{"compound": "Mo1 S4 Sn1", "space_group": "P-6m2", "method": "r²SCAN+rVV10", "ΔHf [eV/atom]": -0.57}
{"compound": "B2 C2 In1 Li1", "space_group": "P-3m1", "method": "DFT-PBEsol", "ΔHf [eV/atom]": 0.05}
{"compound": "Ca1 Mn1 O3", "space_group": "I4/mcm", "method": "DFT-r2SCAN", "remark": "doubtful: it includes the strain energy of another functional's geometry", "ΔHf [eV/atom]": -2.61, "experiment": "Ca1 Mn1 O3 (Pnma): formation enthalpy = -1238 kJ/mol (powder)"}
{"compound": "Pt3 Sb2 Zn3", "space_group": "Pmm2", "method": "optB88-vdW", "remark": "doubtful: it relaxed to a cell whose proportions differ from the given one's by over 8%", "ΔHf [eV/atom]": -0.11}
{"compound": "Sn2Ge3SiN8", "space_group": "C2/m", "method": "MACE-MPA-0 (machine-learned potential)", "ΔHf [eV/atom]": -0.04}
{"compound": "Br1 I3 Sn2", "space_group": "P3m1", "method": "PBE+D3(BJ)", "ΔHf [eV/atom]": -0.86}
{"compound": "CuAu-ordered InGaSb2", "space_group": "P-4m2", "method": "revPBE+D3(BJ)", "remark": "doubtful: it includes the strain energy of another functional's geometry", "ΔHf [eV/atom]": -0.03}
{"compound": "S5 Ta2", "space_group": "Pmm2", "method": "SevenNet-0 (machine-learned potential)", "ΔHf [eV/atom]": -0.70}
{"compound": "C1 Li1 O2", "space_group": "P2_1/c", "method": "LAK", "remark": "doubtful: it includes the strain energy of another functional's geometry", "ΔHf [eV/atom]": -1.80, "experiment": "formation enthalpy = -1375 kJ/mol for Li2C2O4 (powder, 298.15 K, solution calorimetry)"}
{"compound": "S2 Se1 Te1 Zn4", "space_group": "P1", "system": "P1 ordered phase, 58% dissimilar pairs", "method": "PET-OMat-S (machine-learned potential)", "ΔHf [eV/atom]": -0.67}
{"compound": "S2 Se2 Sn1 Ta1", "space_group": "P3m1", "method": "optB88-vdW", "remark": "doubtful: it includes the strain energy of another functional's geometry", "ΔHf [eV/atom]": -0.55}
{"compound": "Al2 Ba1 O6 Zr1", "space_group": "P4/mmm", "method": "DFT-PBEsol", "ΔHf [eV/atom]": -3.00}
{"compound": "Fe10 Na1 P10 Sr4", "space_group": "I4/m", "method": "DFT-PBE", "ΔHf [eV/atom]": -0.78}
{"compound": "C1 Ge2 Pb1 Si2", "space_group": "Imm2", "method": "SevenNet-l3i5 (machine-learned potential)", "ΔHf [eV/atom]": 0.30}
{"compound": "Ga3 Mn2 Na1 O8", "space_group": "Pmna", "method": "PBE+U", "ΔHf [eV/atom]": -1.99}
{"compound": "Na1 Nb1 S3", "space_group": "R3c", "method": "DFT-PBE", "ΔHf [eV/atom]": -0.90}
{"compound": "C5 Ge3 Si4 Sn4", "space_group": "P3m1", "method": "optB88-vdW", "remark": "doubtful: it includes the strain energy of another functional's geometry", "ΔHf [eV/atom]": 0.36}
{"compound": "N2 Sr1 Zn2", "space_group": "P2/m", "method": "PET-OMat-S (machine-learned potential)", "ΔHf [eV/atom]": -0.11}
{"compound": "Li2BrCl", "space_group": "Imma", "method": "PBEsol+D3", "remark": "doubtful: it includes the strain energy of another functional's geometry", "ΔHf [eV/atom]": -1.88}
{"compound": "Hg1 Mg2 S1 Te2", "space_group": "P3m1", "method": "PET-MAD-S 1.6 (machine-learned potential)", "ΔHf [eV/atom]": -0.87}
{"compound": "VPtS2Se2", "space_group": "P-3m1", "method": "DFT (LDA)", "remark": "doubtful: it includes the strain energy of another functional's geometry", "ΔHf [eV/atom]": -0.60}
{"compound": "RuZr2N3", "space_group": "P-3m1", "method": "LAK", "remark": "doubtful: it includes the strain energy of another functional's geometry", "ΔHf [eV/atom]": -1.15}
{"compound": "Pt2 S5 Se3 Ta2", "space_group": "Pm", "method": "DFT (LDA)", "remark": "doubtful: it includes the strain energy of another functional's geometry", "ΔHf [eV/atom]": -0.67}
{"compound": "CSi2O6", "space_group": "C222", "method": "DFT-PBE", "ΔHf [eV/atom]": -1.99}